Within PET-OMat-S (machine-learned potential), W3Cr5 (P4/mmm) (remark: without LO-TO splitting) is found to have a highest zone-center phonon frequency of 321 cm-1. Within LDA+U, BaAl2GaSi (I4mm) is found to have a volume of 20.8 Å³/atom. KNaS (Pnma) (on the lattice of KCuS) was studied in r2SCAN meta-GGA, where its lowest optical phonon at the zone centre (negative if imaginary) equals -130.6 cm⁻¹. In3Ga5Sb8 (P3m1) was studied in r2SCAN meta-GGA, where its volume equals 31.2 Å³/atom. Within PBEsol+D3, β-oxalic acid (C2H2O4) (at 4 GPa) is found to have a volume of 7.7 Å³/atom. As measured, C2H2O4 (P21/c) at ambient pressure has a volume of 9.65 Å³/atom (192 K, diffraction). Within r2SCAN meta-GGA, Y2CoGe3 (Cm) is found to have a phonon-limited resistivity at 300 K of 92.7 μΩ cm. ZrNi2Si2 (I4/mmm) was studied in PET-OMAD-S (machine-learned potential), where its volume equals 13.4 Å³/atom. Measurements on it find a volume of 13.61 Å³/atom (diffraction). Pt2Mo-type VNi2 (Immm) (+3% uniaxial strain along [001]) was studied in DFT-LDA, where its density of states within about 0.2 eV of the Fermi level equals 0.828 states/eV per atom, its mean Fermi velocity equals 3.524 10⁵ m/s, its energy relative to the unstrained cell equals 8.088 meV/atom and its uniaxial stress, positive in tension equals 7.938 GPa. PdCu4Sb (F-43m) (+2.25% shear strain between [001] and [110]) was studied in HSE06 hybrid DFT, where its lowest optical phonon at the zone centre (negative if imaginary) equals 25.13 cm⁻¹. Within HSE06 hybrid DFT, Sc3Cu2Zn (P4/mmm) is found to have an elastic constant C33 of 121.6 GPa, an elastic constant C44 of 59.14 GPa, a Poisson's ratio (Hill average) of 0.259, a longitudinal speed of sound in a polycrystal of 5.429 km/s, a transverse speed of sound in a polycrystal of 3.096 km/s and an elastic Debye temperature of 391.6 K. sinoite (Si2N2O) (-1.5% uniaxial strain along [001]) was studied in r2SCAN meta-GGA, where its lattice constant a equals 8.906 Å, its lattice constant b equals 5.509 Å, its lattice constant c equals 4.783 Å, its density equals 2.836 g/cm³, its mean distance to the nearest neighbour equals 1.660 Å and its shortest distance from O to its first shell of neighbours equals 1.626 Å. Experiment gives Si2N2O (Cmc21) a = 8.891, b = 5.478, c = 4.83 Å (diffraction, on the paper's own axes). Experiment gives unstrained Si2N2O (sinoite, Cmc21) a density of 2.84 g/cm³ (calculated from X-ray cell). CdTa3B8 (P6/mmm) was studied in r2SCAN meta-GGA (remark: doubtful), where its volume equals 10.1 Å³/atom. Sc3AlIr4 (Im-3m) was studied in TPSS (remark: doubtful: it includes the strain energy of another functional's geometry), where its energy of mixing from ScIr and AlIr in the Pm-3m structure equals 6.794 meV/atom. zinc-blende BeS (F-43m) (-1% uniaxial strain along [001]) was studied in PET-OMat-S (machine-learned potential), where its energy relative to the unstrained cell equals 0.528 meV/atom and its uniaxial stress, positive in tension equals -1.177 GPa. Mo4Rh (R-3m) was studied in MACE-MPA-0 (machine-learned potential) (remark: without LO-TO splitting), where its highest zone-center phonon frequency equals 173 cm-1. Ti3In (I4/mmm) (-1% uniaxial strain along [001]) was studied in MACE-MPA-0 (machine-learned potential), where its lowest optical phonon at the zone centre (negative if imaginary) equals 130.3 cm⁻¹. Within DFT (PBEsol), ordered Cd0.25Hg0.25Zn0.5Te (R3m) (remark: without LO-TO splitting) is found to have a highest zone-center phonon frequency of 184 cm-1. Within SevenNet-0+D3(BJ) (machine-learned potential), Bi3AsSe6 (R3m) (-1% biaxial strain in the (0001) plane) is found to have an energy relative to the unstrained cell of 1.132 meV/atom and a mean in-plane stress, positive in tension of -0.685 GPa. Within HSE06+D3(BJ), InAl2S3 (C2/m) is found to have a volume of 22.5 Å³/atom. Within r²SCAN-L, HfPdZnSi2 (I-4m2) is found to have a volume of 15.4 Å³/atom. Within HSE06 hybrid DFT, Rb2CaMgBi2 (P-4m2) is found to have a theoretical smallest direct gap of 1.113 eV and a hole mass (harmonic mean over directions) of 0.682 m_e. Lu3C2 (P-3m1) was studied in HSE06 hybrid DFT, where its formation energy equals -0.44 eV/atom. Within r2SCAN meta-GGA, Ti4RuCu (P4/mmm) (on the lattice of Ti4RuAg) is found to have a theoretical band gap of 0.00 eV. Within r2SCAN meta-GGA, NiP2 (Pnnm) is found to have a formation energy of -0.43 eV/atom. As measured, NiP2 (C2/c) has a formation enthalpy of -30.9 kcal/mol (298 K).